First-principles data

## L12 LaSn3 (space group Pm-3m)
PBEsol results
mean atomic volume: 26.6 Å³ per atom
measured: volume 27.34 Å³/atom (diffraction)

## In2AlSb2As (space group I-4m2)
LDA results
mean atomic volume: 29.5 Å³ per atom

## AlB2-type ZrB2
PET-OMat-S (machine-learned potential) results
mean atomic volume: 10.3 Å³ per atom
measured: volume 10.18 Å³/atom (diffraction)

## GaN, -2.25% equibiaxial strain in (0001)
CHGNet 0.3.0+D3(BJ) (machine-learned potential) results
mean atomic volume: 11.2 Å³ per atom
measured: unstrained GaN (P63mc): volume 11.52 Å³/atom (diffraction)

## zinc-blende AlP (space group F-43m)
LDA results
mean atomic volume: 20.1 Å³ per atom

## ScAl2N3 (space group P3m1, no. 156)
PET-OMAD-S+D3(BJ) (machine-learned potential) results
mean atomic volume: 11.5 Å³ per atom

## Nowotny–Juza LiMgAs, at a pressure of 20 GPa
MS2 results
mean atomic volume: 15.3 Å³ per atom

## δ′-NbN, +2.4% equibiaxial strain in (0001)
AM05 results
mean atomic volume: 10.7 Å³ per atom
measured: unstrained NbN (P63/mmc): volume 10.55 Å³/atom (diffraction)

## LiPd (space group P-6m2)
PBEsol results
mean atomic volume: 13.5 Å³ per atom
measured: volume 13.70 Å³/atom (diffraction)

## K3IO (space group Pm-3m)
r2SCAN results
mean atomic volume: 29.8 Å³ per atom
measured: volume 29.49 Å³/atom (diffraction)

## ceria (CeO2) (space group Fm-3m), at 2.5 GPa
LDA results
mean atomic volume: 12.7 Å³ per atom
measured: CeO2 (Fm-3m) at ambient pressure: volume 13.20 Å³/atom (diffraction)

## scheelite-type NaO4I
PBE+D4 results
mean atomic volume: 14.6 Å³ per atom
measured: volume 14.18 Å³/atom (diffraction)

## LiZnN (space group F-43m), at 15 GPa
LDA results
mean atomic volume: 8.4 Å³ per atom
measured: LiZnN (F-43m) at ambient pressure: volume 9.67 Å³/atom (diffraction)

## InGaAlN3 (space group P3m1, no. 156), -1.6% equibiaxial strain in (0001)
PET-MAD-S 1.6+D3(BJ) (machine-learned potential) results
mean atomic volume: 12.0 Å³ per atom

## trigonal YOF, at a pressure of 5 GPa
PBE results
mean atomic volume: 13.0 Å³ per atom
measured: YOF (R-3m) at ambient pressure: volume 13.10 Å³/atom (diffraction)

## Ca2SO (space group P4/mmm, no. 123)
PET-MAD-S 1.6 (machine-learned potential) results
mean atomic volume: 19.0 Å³ per atom

## gamma-TiAl (space group P4/mmm, no. 123), at a pressure of 8 GPa
PET-OMat-S (machine-learned potential) results
mean atomic volume: 15.2 Å³ per atom

## Zn2SSe (space group P3m1), +1.6% biaxial strain in the (0001) plane
Stillinger-Weber (force field) results
mean atomic volume: 21.8 Å³ per atom

## Li8Te3O (space group Pm-3m, no. 221)
PBEsol results
mean atomic volume: 18.1 Å³ per atom

## Ti2FeRe (space group P4/mmm)
PBEsol results
mean atomic volume: 13.7 Å³ per atom

## Pd, at a pressure of 5 GPa
r2SCAN results
mean atomic volume: 14.6 Å³ per atom
measured: Pd (Fm-3m) at ambient pressure: volume 14.71 Å³/atom (diffraction)

## half-Heusler YPtSb
PBEsol results
mean atomic volume: 23.2 Å³ per atom
measured: volume 23.05 Å³/atom (diffraction)

## SrCd3O4 (space group Pm-3m, no. 221)
PBE+D3(BJ) results
mean atomic volume: 14.4 Å³ per atom

## Cs3KI4 (space group Pm-3m, no. 221)
PBEsol results
mean atomic volume: 53.4 Å³ per atom